When HfZrTiMnAl₃ (P3m1) is calculated with r2SCAN meta-GGA (remark: doubtful), the formation enthalpy is -0.4 eV per atom.
When NbTa₂ (Fd3̄m) is calculated with SevenNet-0 (machine-learned potential), the formation enthalpy is 0.3 eV per atom.
When K₃Sc₃Se₂STe₃ (Cm) is calculated with DFT-LDA, the formation enthalpy is -1.5 eV per atom.
We ran vdW-DF3-opt1 on Mg₅ZnS₂Se₂Te₂ (P1) and found that its formation enthalpy is -1.1 eV per atom.
When MnBeGeSiAs₄ (I4̄) is calculated with BEEF-vdW, the formation enthalpy is -0.1 eV per atom.
We ran HSE06 hybrid DFT on Ta₃CrMo₂ (P4/mmm) and found that its formation enthalpy is 0.0 eV per atom.
When Na₂HfAs₂ (P3̄m1) is calculated with GGA-PBEsol, the formation enthalpy is -0.6 eV per atom.
When Pd2CdCu3 (P4/mmm) is calculated with BEEF-vdW, the formation enthalpy is -0.1 eV per atom.
We ran r2SCAN+D3(BJ) on SrPtO₃ (P6₃22) and found that its formation enthalpy is -1.7 eV per atom.
When Ni₂CuAl (I4/mmm) is calculated with DFT-LDA (remark: doubtful: it includes the strain energy of another functional's geometry), the formation enthalpy is -0.4 eV per atom. When Ni2CuAl (alloy, Pm-3m) is measured, the formation enthalpy is -155.6 kJ/mol, or -0.4032 eV/atom (high-temperature direct reaction calorimetry).
When Ti₂Au (I4/mmm) is calculated with r2SCAN meta-GGA, the formation enthalpy is -0.4 eV per atom.
When Ti₆PdAu (Pm3̄) is calculated with optPBE-vdW, the formation enthalpy is -0.4 eV per atom.
We ran r2SCAN+SOC on La₄Zn₃Ga (R3̄m) and found that its formation enthalpy is -0.4 eV per atom.
We ran r2SCAN meta-GGA on Cu2InAlOSe3 (P1) and found that its formation enthalpy is -0.8 eV per atom.
We ran GGA-PBEsol on TaNb₃Ru₂ (Amm2) and found that its formation enthalpy is -0.2 eV per atom.
When CoAlRuCu (I4/mmm) is calculated with HSE06 hybrid DFT, the formation enthalpy is -0.3 eV per atom.
We ran SCAN on BeMgSn₂Sb₄ (I4̄2m) and found that its formation enthalpy is -0.1 eV per atom.
We ran HSE06 hybrid DFT on Bi2S2Te (I4/mmm) and found that its formation enthalpy is -0.1 eV per atom.
When Mg₃Sc₄Hf (P4/mmm) is calculated with MS-B86bl, the formation enthalpy is 0.0 eV per atom.
When Nb2Pd (P4/nmm) is calculated with vdW-DF-cx, the formation enthalpy is -0.2 eV per atom.
When W3V (Fm-3m) is calculated with HSE06 hybrid DFT, the formation enthalpy is -0.1 eV per atom.
When CaAgAsO₄ (Cmcm) is calculated with vdW-DF-cx, the formation enthalpy is -1.8 eV per atom.
We ran r2SCAN+D3(BJ) on Zr₂NbN₃ (Immm) and found that its formation enthalpy is -1.7 eV per atom.
When Rb2PbCd2Se4 (C2/m) is calculated with PET-MAD-S 1.6 (machine-learned potential), the formation enthalpy is -1.0 eV per atom.